DFT-HSE06 predicts that the (001) surface of GaAl4N5 (Immm) (14.4 Å film) has a computed band gap of 2.3 eV.
DFT-r2SCAN gives MgSc5CuNi5 (Cm) a mean bond length at the Cu site for 14-fold coordination of 2.913 angstrom and a mean bond length at the Ni site for 14-fold coordination of 2.903 angstrom.
revM11 gives Cl substituting for O (2-fold site) in α-UO3 (P-3m1) (1 in 27) (remark: doubtful: the cells may differ in a second way, such as a distortion that only some of them made, so their differences needn't come from the stated change) a computed widest band gap in the vicinity of the Fermi level of 7.437 eV and a computed electronic gap between occupied and empty levels of 7.437 eV. Measurements on UO3 (P-3m1) find a band gap of 2.26 eV (film, UV-vis spectroscopy).
DFT-HSE06 predicts that TiNb2Sn (P42/mmc) has an electronic density of states near the Fermi level (within about 0.4 eV) of 0.869 states/eV per atom.
PBEsol+DMFT gives CrCo5 (C2/m) a computed band gap of 0.0 eV.
DFT-r2SCAN gives Ag2Al2SSe3 (C2) a computed band gap of 2.0 eV.
DFT-HSE06 gives Ga4Al4N7P (Cm) a computed widest band gap in the vicinity of the Fermi level of 0.903 eV and a computed electronic gap between occupied and empty levels of 0.903 eV.
DFT-HSE06 predicts that a freestanding sheet of InSiTe3 has an electron effective mass m* of 0.34 m_0.
HISS predicts that a (11-20)-oriented MgZrSe2 surface (P63/mmc) (9.3 Å film) has a computed direct gap Eg,dir of 0.475 eV.
DFT (LDA) predicts that NbV2Ir5 (Amm2) has an electronic density of states near the Fermi level (within about 0.4 eV) of 0.824 states/eV per atom.
SevenNet-l3i5 (machine-learned potential) gives ordered ZrSi0.25Ge1.75 (Cm) a cell volume per atom of 18 Å^3/atom.
MACE-MPA-0 (machine-learned potential) predicts that Rb5KMo2Se8 (P-42m) has an enthalpy of formation of -0.9 eV atom⁻¹.
HISS gives a (10-10)-oriented RhPdO2 delafossite surface (3.5 Å film) a computed band gap of 0.0 eV. Experimentally, bulk RhPdO2 (R-3m) has a band gap of 0 eV (metallic, no gap).
r2SCAN+D3(BJ)-ATM gives a (100)-oriented ScZnSn surface (Pnma) (13.3 Å film) a specific surface energy of 1.4 J m-2.
HSE12 gives Y2IrSi2 (C2/m) an electronic density of states near the Fermi level (within about 0.4 eV) of 0.422 states/eV per atom.
DFT-r2SCAN gives Rb4Zn2PbSn (Amm2) a B0 of 14 GPa.
SevenNet-0 (machine-learned potential) gives CaRh2GeP (I4mm) a c44 of 19.99 GPa, an isotropic Poisson ratio (VRH) of 0.390, a polycrystalline longitudinal sound velocity of 4.573 km s⁻¹, a transverse elastic wave velocity in the polycrystal of 1.944 km s⁻¹ and a ΘD (elastic) of 252.7 K.
DFT-PBEsol gives neutral oxygen in an interstitial position in BaMgAu2Zn2 (C2/m) (24-atom cell) an electronic density of states near the Fermi level (within about 0.4 eV) of 0.370 states/eV per atom.
DFT-r2SCAN predicts that a (110)-oriented HfZr2Cu surface (P4/mmm) (8.9 Å film) has a specific surface energy of 1.8 J m-2.
optB88-vdW gives a scandium substitutional on zirconium in Zr2AuGe2 (P4/mbm) (1 in 12) (remark: doubtful: it includes the strain energy of another functional's geometry) a substitution energy of -0.5 eV.
HISS gives the (001) surface of ScAu8Ga2 (C2/m) (13.0 Å film) a vacuum work function of 4.4 eV.
DFT-r2SCAN predicts that a neutral Si vacancy (next to 4 Mo, 6 Si, 1 Ta and 1 Ti) in TiMo2TaSi4 (Pmm2) (32-atom cell, from the pure elements) has a formation energy of 1.9 eV.
r2SCAN+SOC predicts that a chlorine substitutional on tellurium in Sc10Sb3Te3 (P-62m) (1 in 6) has an electronic density of states near the Fermi level (within about 0.4 eV) of 0.804 states/eV per atom.
r2SCAN+D3(BJ)-ATM gives Mg3Pt2PdGa3 (P31m) an electronic density of states near the Fermi level (within about 0.4 eV) of 0.306 states/eV per atom.
MVS gives a (100)-oriented InAl4As3Sb2 surface (C2) (4.7 Å film) an electron affinity of 4.7 eV.
HSEsol gives the (010) surface of Ta11Nb (Cmmm) (20.9 Å film) a vacuum work function of 5.0 eV.
r2SCAN+SOC gives the (110) surface of WPd5Cu4 (P4/mmm) (5.9 Å film) a vacuum work function of 4.9 eV.
DFT-HSE06 predicts that N substituting for O in a sheet of TeO3 (1 in 24) has an ionization potential (IP) of 9.8 eV.
r2SCAN+SOC predicts that Ca3Ag2Zn (P4/mmm) (remark: doubtful: it includes the strain energy of another functional's geometry) has an enthalpy of formation of -0.3 eV atom⁻¹.
DFT-r2SCAN predicts that PbO2 (C2/m) has a cell volume per atom of 15 Å^3/atom. When PbO2 (P42/mnm) is measured, the volume is 13.87 Å³/atom (diffraction).
evGW0@r2SCAN predicts that a sulfur substitutional on oxygen (site 3 of 3) in brownmillerite Ca2Al2O5 (1 in 20) has a computed widest band gap in the vicinity of the Fermi level of 6.002 eV and a computed electronic gap between occupied and empty levels of 6.002 eV.
rev-vdW-DF2 predicts that a (100)-oriented Ag8Al3 surface (C2/m) (8.8 Å film) (remark: doubtful: it includes the strain energy of another functional's geometry) has a specific surface energy of 1.3 J m-2.